MS2 run on Fe2PtNi5 intermetallic [Pmmm] (remark: doubtful: it includes the strain energy of another functional's geometry) finished: formation energy = -0.12 eV/atom
SevenNet-l3i5 (machine-learned potential) run on K2TaBiO6 (potassium tantalum bismuth oxide) [Amm2] (remark: without LO-TO splitting) finished: highest zone-center phonon = 714 cm-1
r²SCAN+D3(BJ) run on TaPtSe4 (tantalum platinum selenide) [P2/m] finished: volume = 22.7 Å³/atom
DFT-PBEsol run on MgCd5Se3Te3 [P3m1], +1% uniaxial strain along [0001], other dimensions held finished: energy relative to the unstrained cell = 0.519 meV/atom, uniaxial stress, positive in tension = 0.715 GPa
PBE+D3(BJ) run on Mo4Te3 [R-3m] finished: formation energy = 0.33 eV/atom
PET-OMat-S (machine-learned potential) run on Cu3Mn intermetallic [Pmmm], +1.5% (001) biaxial strain (remark: doubtful: it relaxed to a cell whose proportions differ from the given one's by over 8%) finished: volume = 12.6 Å³/atom
DFT (r2SCAN) run on Ge5Si [P-3m1] finished: shear modulus (Hill average) = 58.59 GPa, Young's modulus (Hill average) = 139.9 GPa, elastic constant C11 = 162.1 GPa, elastic constant C12 = 38.57 GPa, elastic constant C13 = 28.12 GPa
LDA (VWN) run on Sc2CCl2 [P-3m1], cell parameters taken from Ti2CCl2 finished: calculated band gap = 0.29 eV
PBE0@PBE run on KMgLaWO6 [F-43m] finished: calculated smallest direct gap = 5.362 eV
DFT (r2SCAN) run on CsInClBr [P4mm] finished: electron effective mass = 0.35 m_e
r²SCAN+rVV10 run on 2H-WS2 finished: volume = 18.1 Å³/atom [observed: volume 17.68 Å³/atom (diffraction)]
HSE06@PBE run on PbGeSb2TeSe4 [Cm] finished: calculated smallest direct gap = 0.594 eV
DFT-PBEsol run on In2Al2PBi3 [Pmm2], +2.4% biaxial strain in the (010) plane finished: lattice constant a = 4.579 Å, lattice constant b = 8.753 Å, lattice constant c = 6.439 Å, density = 6.058 g/cm³, mean distance to the nearest neighbour = 2.643 Å, shortest distance from Bi to its first shell of neighbours = 2.775 Å
DFT (r2SCAN) run on In2GaP3 (indium gallium phosphide) [Imm2] finished: longest distance from Ga to its first shell of neighbours = 2.410 Å
MACE-MPA-0 (machine-learned potential) run on Pb6ZnTe7 [R-3m] (remark: without LO-TO splitting) finished: highest zone-center phonon = 139 cm-1
optB88-vdW run on Sc3Al2BN6 [Cm] (remark: doubtful: it includes the strain energy of another functional's geometry) finished: formation energy = -1.53 eV/atom